We ran optB86b-vdW on YScN$_2$ (P4/mmm) (remark: without LO-TO splitting) and found that its highest-frequency Γ mode without LO–TO splitting is 526 cm⁻¹. When TaNSe (P21/c) is calculated with MACE-MPA-0 (machine-learned potential) (remark: without LO-TO splitting), the highest-frequency Γ mode without LO–TO splitting is 663 cm⁻¹. We ran DFT (PBEsol) on In$_2$AlP$_2$As (Cm) (+2% axial strain in the [010] direction) (remark: without LO-TO splitting) and found that its highest-frequency Γ mode without LO–TO splitting is 411 cm⁻¹. We ran MACE-MPA-0 (machine-learned potential) on Zr$_4$Ti$_2$NbN$_7$ (R$\bar{3}$m) (remark: without LO-TO splitting) and found that its highest-frequency Γ mode without LO–TO splitting is 498 cm⁻¹. When LuNi$_2$Si$_2$ (I4/mmm) (ε$_{biax}$ = -3% in the (001) plane) is calculated with PET-MAD-S 1.6 (machine-learned potential) (remark: without LO-TO splitting), the highest-frequency Γ mode without LO–TO splitting is 403 cm⁻¹. When hcp Co is calculated with SevenNet-0 (machine-learned potential) (remark: without LO-TO splitting), the highest-frequency Γ mode without LO–TO splitting is 265 cm⁻¹. Experiment gives unstrained Pd3P2S8 (P-3m1) a highest zone-centre phonon of 720 cm⁻¹ (Raman). When Pd$_3$P$_2$S$_8$ (P$\bar{3}$m1) (ε$_{biax}$ = -1% in the (0001) plane) is calculated with PBE+D3(BJ) (remark: without LO-TO splitting), the highest-frequency Γ mode without LO–TO splitting is 701 cm⁻¹. When Mn$_2$PtNi (P4/mmm) is calculated with DFT (PBEsol) (remark: not the ground state; without LO-TO splitting), the highest-frequency Γ mode without LO–TO splitting is 280 cm⁻¹. When Sr$_2$ZrMnO$_6$ (P4/mmm) is calculated with PET-OMat-S (machine-learned potential) (remark: not the ground state; without LO-TO splitting), the highest-frequency Γ mode without LO–TO splitting is 691 cm⁻¹. When inverse perovskite LiBaF$_3$ (shear strain of +4.5% between the [110] and [001] directions) is calculated with DFT (PBEsol) (remark: without LO-TO splitting), the highest-frequency Γ mode without LO–TO splitting is 404 cm⁻¹. We ran PET-OMat-S (machine-learned potential) on SnC (P63mc) (remark: without LO-TO splitting) and found that its highest-frequency Γ mode without LO–TO splitting is 639 cm⁻¹. We ran MACE-MPA-0 (machine-learned potential) on K$_2$TeI$_6$ (Fm$\bar{3}$m) (remark: without LO-TO splitting) and found that its highest-frequency Γ mode without LO–TO splitting is 153 cm⁻¹. We ran r2SCAN+D4 on Al$_2$PAs (P3m1) (remark: without LO-TO splitting) and found that its highest-frequency Γ mode without LO–TO splitting is 450 cm⁻¹. We ran Tersoff (force field) on Ge$_9$Si (R3m) (remark: without LO-TO splitting) and found that its highest-frequency Γ mode without LO–TO splitting is 424 cm⁻¹. When CuCo$_7$ (P4/mmm) is calculated with MACE-MPA-0 (machine-learned potential) (remark: without LO-TO splitting), the highest-frequency Γ mode without LO–TO splitting is 243 cm⁻¹. When Ir$_4$SiGe$_3$ (R3) is calculated with SevenNet-l3i5 (machine-learned potential) (remark: without LO-TO splitting), the highest-frequency Γ mode without LO–TO splitting is 463 cm⁻¹. When beta-CoAl is calculated with DFT (PBE) (remark: without LO-TO splitting), the highest-frequency Γ mode without LO–TO splitting is 326 cm⁻¹. When BaRu$_2$Sb$_2$S (P4/mmm) is calculated with PET-OMat-S (machine-learned potential) (remark: without LO-TO splitting), the highest-frequency Γ mode without LO–TO splitting is 267 cm⁻¹. When hcp Pd (P63/mmc) (+1% biaxial strain in the (10-10) plane) is calculated with GFN1-xTB (tight binding) (remark: without LO-TO splitting), the highest-frequency Γ mode without LO–TO splitting is 175 cm⁻¹. We ran DFT (PBE) on SnAl2HfO6 (P4/mmm) (remark: without LO-TO splitting) and found that its highest-frequency Γ mode without LO–TO splitting is 822 cm⁻¹. In experiments on BiSbSe2Te (R3m), the highest zone-centre phonon is 186.6 cm⁻¹ (5 K, polarised Raman scattering). When BiSbSe$_2$Te (R3m) is calculated with SevenNet-l3i5+D3(BJ) (machine-learned potential) (remark: without LO-TO splitting), the highest-frequency Γ mode without LO–TO splitting is 180 cm⁻¹. We ran PET-OMat-S (machine-learned potential) on In$_4$PAs$_3$ (Pmm2) (remark: without LO-TO splitting) and found that its highest-frequency Γ mode without LO–TO splitting is 288 cm⁻¹. When Pt$_2$PdNiSi$_4$ (Pm) is calculated with MACE-MPA-0 (machine-learned potential) (remark: without LO-TO splitting), the highest-frequency Γ mode without LO–TO splitting is 390 cm⁻¹. When PtSi (Pnma) (on the lattice of NiSi) is calculated with PET-OMat-S (machine-learned potential) (remark: without LO-TO splitting), the highest-frequency Γ mode without LO–TO splitting is 543 cm⁻¹.